Simulation summary

We ran PBEsol on chalcopyrite GaCuS2 and found that its theoretical VBM–CBM gap is 0.80 eV. As measured, GaCuS2 (I-42d) has a band gap of 2.33 eV.
When tetragonal AuCsI3 perovskite is calculated with MS2, the theoretical VBM–CBM gap is 0.66 eV. In experiments on it, the band gap is 1.06 eV (powder, optical absorption edge).
When monoclinic AuTeI (space group P21/c) (on the r2SCAN+rVV10 structure) is calculated with G₀W₀@r2SCAN, plus r2SCAN's shift by spin-orbit coupling, the theoretical VBM–CBM gap is 1.36 eV. Measurements on it find an optical gap of 0.9 eV (approximate value, spectral reflectance).
We ran RPBE on KAsSe2 (space group Cc) and found that its theoretical VBM–CBM gap is 1.69 eV.
When monoclinic Bi3O4Cl (space group C2/c) (on the r2SCAN structure) is calculated with CAM-B3LYP, the theoretical VBM–CBM gap is 6.49 eV. Experiment gives it a band gap of 3.16 eV (powder, optical absorption edge).
When paratellurite (TeO2) is calculated with r2SCAN0, the theoretical VBM–CBM gap is 5.29 eV. Experiment gives it a band gap of 3.69 eV (powder, 295 K, diffuse reflectance).
When orthorhombic InI (space group Cmcm) (on the r2SCAN+rVV10 structure) is calculated with G₀W₀@HSE06, the theoretical VBM–CBM gap is 1.95 eV.
We ran PBE on rhombohedral CsGeBr3 (space group R3m) and found that its theoretical VBM–CBM gap is 1.40 eV.
When alpha-FeP4 (space group P21/c) is calculated with r²SCAN, the theoretical VBM–CBM gap is 1.23 eV. Experimentally, it has a band gap of 0.32 eV (monoclinic, 300 K, thermal gap, twice the resistivity activation energy, resistivity vs temperature).
We ran r2SCAN0 on monoclinic CoP2 (space group P21/c) and found that its theoretical VBM–CBM gap is 1.18 eV. When it is measured, the band gap is 0.34 eV (powder, temperature dependence of resistivity).
When monoclinic In2Na2SiS6 (space group Cc) (on the r2SCAN structure) is calculated with QSGW, the theoretical VBM–CBM gap is 4.84 eV. Experiment gives it a band gap of 3.27 eV (monoclinic).
When pyrite-type SiAs2 is calculated with revTPSS, the theoretical VBM–CBM gap is 0.00 eV.